formula & symmetry & case & measured & method & calculated band gap [eV] \\
\hline
SnGeSc4S8 & R3m & - & - & hybrid DFT (HSE06) & 1.56 \\
Ca3SnF2 (calcium tin fluoride) & Cmcm, No. 63 & at 0.5 gigapascals & - & N12-SX & 1.35 \\
intermetallic MgZrCu & P4/nmm, No. 129 & - & - & hybrid DFT (HSE06) & 0.00 \\
intermetallic Ca2Au5Al2 & P4/mmm, No. 123 & - & - & DFT-PBEsol & 0.00 \\
CoCu6Al7 & P2/m & -1.5% biaxial strain in the (001) plane & - & hybrid DFT (HSE06) & 0.00 \\
MoO3 (molybdenum oxide) & Cmcm, No. 63 & +1% strain applied along the [100] axis & unstrained MoO3 (Pnma): optical gap 3.05 eV (direct edge, optical spectra) & hybrid DFT (HSE06) & 1.10 \\
NbMoTe4 & Amm2 & - & - & DFT (LDA) & 0.00 \\
MgHg3STe3 & Amm2, No. 38 & - & - & hybrid DFT (HSE06) & 0.35 \\
SrHfSb (strontium hafnium antimonide) & I4/mmm, No. 139 & - & - & LAK & 0.00 \\
Mg2LuSbO6 & R3, No. 146 & - & - & DFT (r2SCAN) & 4.03 \\
monoclinic Cu2SiS3 & - & +1.5% biaxial strain parallel to (001) & unstrained Cu2SiS3 (Cc): band gap 2.56 eV (powder) & hybrid DFT (HSE06) & 2.50 \\
W3S2Se2Te2 & P3m1, No. 156 & -1% biaxial strain parallel to (0001) & - & HSE06+D3(BJ) & 0.30 \\
Rb3Na6SbAs2O12 & I222, No. 23 & - & - & DFT (r2SCAN) & 3.67 \\
Sr2TiPtO6 (strontium titanium platinum oxide) & P4/mbm, No. 127 & - & - & r²SCANh & 1.62 \\
In3Al3Se2Te4 & Cm & +1% biaxial strain in the (001) plane, other dimensions held & - & rev-vdW-DF2 & 0.96 \\
C14H12N2O4 & P-1, No. 2 & - & - & HSE06+D3(BJ) & 4.03 \\